wurtzite MgS (P63mc) was studied in r²SCAN+rVV10, where its volume equals 22.5 Å³/atom. Experimentally, MgS (Fm-3m) has a volume of 17.61 Å³/atom (diffraction).

(AsH₃)(H₂S)₇(As₄S₄)₄ (P1, #1) was studied in r²SCAN+rVV10, where its volume equals 20.9 Å³/atom.